Simulation summary

Within WC, a (001)-oriented surface of monoclinic LaIn3Bi2 (C2/c, monoclinic) (18.4 Å thick) is found to have a work function Φ of 3.82 eV.
Within r2SCAN+rVV10, a Rh substitutional on Sn (Rh(Sn)) (site 2 of 2) in rhombohedral SnS2 (R-3m, rhombohedral) (1 out of 12) is found to have a total magnetization of the cell of 1 μB and a maximum atom-resolved spin moment of 0.185 μB.
hexagonal KInO2 (P6_3/mmc, hexagonal) was studied in HSE06, where its ΔHf equals -1.59 eV per atom.
A Se substitutional on B (Se(B)) (site 4 of 4) in triclinic W3CrB4 (P1, triclinic) (1 out of 16) was studied in rev-vdW-DF2 (remark: doubtful: it includes the strain energy of another functional's geometry), where its energy of substitution equals 4.81 eV.
Within PBEsol, a neutral Zr vacancy in Zr2InAl (P4/mmm) (32-atom cell) (remark: doubtful: the average over energy may be far from the value at the Fermi level itself, and can even change the other way) is found to have a DOS within ~0.4 eV of EF of 0.680 states/eV per atom.
Within LDA, a 2D sheet of orthorhombic InSbTe3 (Pnma, orthorhombic) (3L) is found to have a conduction band minimum below the vacuum level of 4.71 eV.
In the lab, undoped YInO3 (P63cm) shows a band gap of 3.8 eV (powder, diffuse reflectance edge). An Au substitutional on In (Au(In)) in hexagonal YInO3 (P6_3cm, hexagonal) (1 out of 6) was studied in r2SCAN+rVV10, where its calculated largest energy gap near the Fermi level equals 1.340 eV and its calculated highest occupied to lowest unoccupied eigenvalue gap equals 1.340 eV.
A neutral Ag vacancy in YAgSnTe3 (P21/m) (24-atom cell, from the pure elements) was studied in PET-OMAD-S (machine-learned potential), where its formation energy equals 0.56 eV.
Within HSE06, a Ga substitutional on Nb (Ga(Nb)) in hexagonal NbAu2 (P6/mmm, hexagonal) (1 out of 9) (remark: doubtful: it includes the strain energy of another functional's geometry) is found to have an energy of substitution of 1.18 eV.
tetragonal Cs2SrCdAs2 (P-4m2, tetragonal) was studied in HSE06, where its calculated largest energy gap near the Fermi level equals 1.225 eV and its calculated highest occupied to lowest unoccupied eigenvalue gap equals 1.225 eV.
A neutral vacancy on the Ru sublattice (V(Ru)) in tetragonal ScRuFe2C (P4/mmm, tetragonal) (periodic cell with 30 atoms) was studied in PBEsol, where its DOS within ~0.4 eV of EF equals 0.967 states/eV per atom, its spin polarisation in the vicinity of the Fermi level equals -37.09 %, its total magnetization of the cell equals 8.312 μB and its maximum atom-resolved spin moment equals 0.971 μB.
Co substituting for Ru in NaBa3RuO6 (R-3c) (1 in 4) was studied in r2SCAN (remark: not the ground state), where its total magnetization of the cell equals 11 μB and its maximum atom-resolved spin moment equals 1.769 μB.